Calculated properties

Compound & Symmetry & Case & Functional & Remark & Result & measured \\
\hline
t-hafnia & - & - & PBEsol & doubtful & total (electronic + ionic) dielectric constant 61.4 & HfO2 (phase not stated): static permittivity 25 (gate dielectric) \\
V$_2$TaCN$_2$ & No. 38 & -0.8% biaxial strain in the (001) plane & r2SCAN & - & density of electronic states g(E) within roughly 0.2 eV on either side of the Fermi level 0.577 states/eV per atom; strain energy per atom 3.069 meV atom⁻¹; average in-plane normal stress (+ tensile, − compressive) -6.353 GPa & - \\
aluminum nitride & - & +1% uniaxial strain along [0001] & PBEsol & without LO-TO splitting & maximum zone-center phonon frequency (no LO-TO splitting) 708 cm⁻¹ & AlN (F-43m): highest zone-centre phonon 646 cm⁻¹ (film, infrared spectroscopic ellipsometry) \\
B$_2$NP & No. 187 & - & vdW-DF & - & average electron effective mass 0.16 m_0 & - \\
TiGeO$_4$ & No. 47 & - & PBE & - & E$_{form}$ -2.32 eV/atom & - \\
Ni$_3$CoGe$_2$Si$_2$ & No. 99 & - & PBE & - & density of electronic states g(E) within roughly 0.2 eV on either side of the Fermi level 0.221 states/eV per atom & - \\
SnGe$_3$Si$_2$N$_8$ & No. 6 & +3% biaxial strain in the (001) plane, other dimensions held & PBEsol & - & theoretical E$_g$^dir 1.682 eV & - \\
SrBaAsI & No. 160 & - & PBEsol & - & lowest zone-centre optic mode frequency (negative when imaginary) 57.08 cm⁻¹ & - \\
SiGe & C2/c & - & r2SCAN & - & density of electronic states g(E) within roughly 0.2 eV on either side of the Fermi level 0.086 states/eV per atom & - \\
Ga$_2$InAs$_3$ & No. 44 & +1.5% uniaxial strain along [001] & PBE & - & V/N 25.7 Å³/atom & - \\
NiLiI$_4$ & - & 2D slab & AM05 & - & electron work function 5.32 eV & - \\
TaTiV2O8 & Cm & - & PBE & - & magnetic moment 0.25 μ_B/atom & - \\
Pb$_2$ScAsO$_6$ & No. 123 & - & r2SCAN & - & theoretical E$_g$^dir 0.235 eV & - \\
MoSnSe$_4$ & No. 164 & at 3 GPa & LDA & - & density of electronic states g(E) within roughly 0.4 eV on either side of the Fermi level 0.297 states/eV per atom & - \\
AGSe & No. 156 & - & PBEsol & doubtful & mean Fermi speed 2.211 10⁵ m/s & - \\
tetragonal bismuth oxide bromide & No. 129 & +1.5% uniaxial strain along [100], other dimensions held & r2SCAN+D3(BJ) & without LO-TO splitting & maximum zone-center phonon frequency (no LO-TO splitting) 467 cm⁻¹ & - \\
NiCoFe$_2$ & No. 47 & +1% biaxial strain in the (100) plane & EAM (force field) & - & strain energy per atom 1.949 meV atom⁻¹; average in-plane normal stress (+ tensile, − compressive) 2.709 GPa & - \\
hcp thallium metal & - & -1% biaxial strain in the (0001) plane & r2SCAN & doubtful: the k-mesh, or the interpolation on it, may be too coarse & lowest zone-centre optic mode frequency (negative when imaginary) 30.00 cm⁻¹ & - \\
FeMn$_3$Si$_4$ & No. 146 & - & PBE & - & V/N 11.4 Å³/atom & - \\
RuB2 & Pmmn & +1% uniaxial strain along [001] & MACE-MPA-0 (machine-learned potential) & - & lowest zone-centre optic mode frequency (negative when imaginary) 147.1 cm⁻¹ & - \\
Bi$_2$Sb$_4$Te$_9$ & - & 2D slab & HSEsol & - & theoretical VBM–CBM gap 1.12 eV & - \\
Ru$_3$W$_4$Ta & No. 65 & on the lattice of TaW4Mo3 & PBE & - & theoretical VBM–CBM gap 0.00 eV & - \\
ZrRu2N3 & P-3m1 & - & PET-OMat-S (machine-learned potential) & - & elastic tensor component C$_{44}$ 155.3 GPa; ν (Hill average) 0.290; speed of sound (longitudinal, polycrystalline) 7.321 km s⁻¹; S-wave velocity of the polycrystalline material 3.978 km s⁻¹; elastic Debye temperature θ$_D$ 605.2 K & - \\
barium bismuthate & No. 221 & - & r2SCAN & - & density of electronic states g(E) within roughly 0.2 eV on either side of the Fermi level 0.151 states/eV per atom & - \\